compound	space group	system	theory	remark	result	measured
tantalum niobium vanadium carbide (Ta₄NbVC₄)	C2/m	-	revTPSS	doubtful: it includes the strain energy of another functional's geometry	E_form -0.67 eV atom⁻¹	-
In4AlP4As	R3m	(11-20) surface, 8.3 Å film	MS2	doubtful: it includes the strain energy of another functional's geometry	surface formation energy 0.66 J/m2	-
AgAuPb₈ intermetallic	C222	-	SevenNet-l3i5 (machine-learned potential)	-	highest zone-center phonon frequency of the computed cell 93.12 cm⁻¹	-
VCrPt4	C2/m	(100) surface, 12.6 Å film	DFT (PBE)	not the ground state	surface formation energy 1.98 J/m2	-
HfZrN2	P3m1	Ti substituting for Zr (site 3 of 3), 16.7% Ti	DFT (PBE)	-	lattice constant a 3.209 Å; c-axis lattice parameter 15.75 Å; average bond length at the dopant site (6 nearest neighbors) 2.206 Å; volume change per atom -1.685 %	-
tetragonal WSi2	I4/mmm	Ga substituting for Si, 10% Ga	DFT (PBEsol)	doubtful	density of states N(E) averaged over approximately E_F ± 0.4 eV 0.214 states/eV per atom	-
W₂MoGeSi₅	Cm	(010)-oriented surface, d_slab = 9.1 Å	r2SCAN meta-GGA	-	mean distance to the closest neighbouring atom 2.521 Å; height difference between the highest and lowest nuclei in the film 7.291 Å; smallest interatomic separation 2.488 Å	-
GaAlPSb	R3m	-	PET-OMat-S (machine-learned potential)	-	G_H 30.98 GPa; E_VRH 78.48 GPa; elastic stiffness c11 97.94 GPa; elastic stiffness c12 33.12 GPa; elastic stiffness c13 31.28 GPa; elastic stiffness c33 118.3 GPa	-
aluminum gallium arsenide (AlGa₅As₆)	Cm	-	HSE06@PBE	-	calculated smallest direct gap 1.057 eV	-
ordered W₀.₅Mo₀.₅S₂	P6̄m2	-	PBE0	-	calculated largest E_g near the Fermi energy 2.057 eV; calculated HOMO-LUMO energy gap ΔE_HL 2.057 eV	W0.5Mo0.5S2 (alloy, P63/mmc): band gap 1.4 eV (photoluminescence at ambient conditions)
Co₂CSe	Pmn2₁	(100)-oriented surface, d_slab = 8.3 Å	DFT (PBE)	-	surface formation energy 0.41 J/m2	-
vanadium molybdenum rhenium sulfide (V₂MoReS₈)	-	two-dimensional crystal	rev-vdW-DF2	-	work function φ 5.96 eV	-
cubic ScN	-	(001)-oriented surface, d_slab = 13.6 Å	DFT (PBE)	-	surface formation energy 1.17 J/m2	-
InGaAsBi	R3m	(112̄0)-oriented surface, d_slab = 8.8 Å	r2SCAN+D4	-	electron affinity 3.82 eV	-
MoRu₃ intermetallic	P6₃/mmc	(0001)-oriented surface, d_slab = 10.7 Å	DFT-LDA	-	surface formation energy 2.92 J/m2	-
lead bromide (PbBr₂)	P3̄m1	two-dimensional crystal, layer count 2	PBE0@PBE	-	calculated E_g 4.21 eV	bulk PbBr2 (Pnma): optical gap 3.93 eV (8 K, two-photon excitation spectroscopy)
SnSi₂CGe₂	Imm2	(010)-oriented surface, d_slab = 5.8 Å	DFT-LDA	-	surface formation energy 1.21 J/m2	-
manganese vanadium indium boride (MnVInB₂)	C2/m	-	DFT (PBEsol)	-	net magnetic moment μ 0.07 Bohr magnetons per atom	-
ordered InAs₀.₈Sb₀.₂	I4̄m2	In-site Sn (Sn_In) (site 1 of 3), 20% Sn doping	DFT (PBEsol)	-	lattice constant a 4.437 Å; c-axis lattice parameter 30.43 Å; volume change per atom 2.403 %	-
Ni3Sn4	C2/m	-	DFT (PBEsol)	-	cell volume per atom 17.5 Å^3/atom	volume 17.86 Å³/atom (diffraction)
tantalum hafnium silicide (Ta₃Hf₅Si₈)	Pmm2	-	DFT (PBEsol)	-	density of states N(E) averaged over approximately E_F ± 0.4 eV 0.495 states/eV per atom	-
In4GaP5	Cm	neutral In vacancy (site 2 of 4), 30-atom cell	DFT (PBE)	-	maximum local spin moment 0.133 μ_B	-
Mg2GeO4	Fd-3m	neutral Mg vacancy, 28-atom cell	r2SCAN meta-GGA	-	avg. 1NN radial relaxation around the defect (+ outward, − inward) 0.117 Å; maximum host-atom displacement 0.162 Å	-
ordered Si₀.₅Sn₀.₂₅Ge₀.₂₅	Cm	-	SevenNet-l3i5 (machine-learned potential)	-	enthalpy of mixing ΔH_mix from the P63mc end members SiSn and SiGe 48.53 meV per atom	-
ordered Ge₀.₂₅Si₀.₇₅	C2	-	DFT (PBE)	-	cell volume per atom 19.2 Å^3/atom	-
Hf2TiVN4	Cmmm	-	DFT (PBEsol)	-	density of states N(E) averaged over approximately E_F ± 0.4 eV 0.448 states/eV per atom; spin polarization near the Fermi level 1.90 %; maximum local spin moment 1.086 μ_B	-
hafnium nitride (HfN)	P6₃/mmc	(101̄0)-oriented surface, d_slab = 8.1 Å	r2SCAN meta-GGA	-	work function φ 3.92 eV	HfN (Fm-3m): work function 3.7 eV
orthorhombic ZnGeN2	Pna21	(100) surface, 13.5 Å film	GLLB-SC	-	calculated smallest direct gap 2.376 eV	bulk ZnGeN2 (orthorhombic, Pna21): band gap 3.3 eV
NiCuAl intermetallic	P3m1	-	DFT (PBEsol)	-	density of states N(E) averaged over approximately E_F ± 0.4 eV 0.582 states/eV per atom	-
Ti4MoN5	C2/m	neutral N vacancy (next to 2 Mo and 4 Ti), 30-atom cell	DFT-LDA	-	density of states N(E) averaged over approximately E_F ± 0.4 eV 0.404 states/eV per atom	-
ordered GaSb₀.₅As₀.₅	P4mm	two-dimensional crystal, 1 ML	PBE+D3(BJ)	-	calculated E_g 0.00 eV	bulk GaSb0.5As0.5 (alloy, F-43m): band gap 0.81 eV
RhCo₂ intermetallic	-	(001)-oriented slab, thickness ≈ 12 Å, indexed as {110} in the underlying cubic cell, Ru substituted for the outermost Co	WC	-	net magnetic moment μ 0.81 Bohr magnetons per atom	-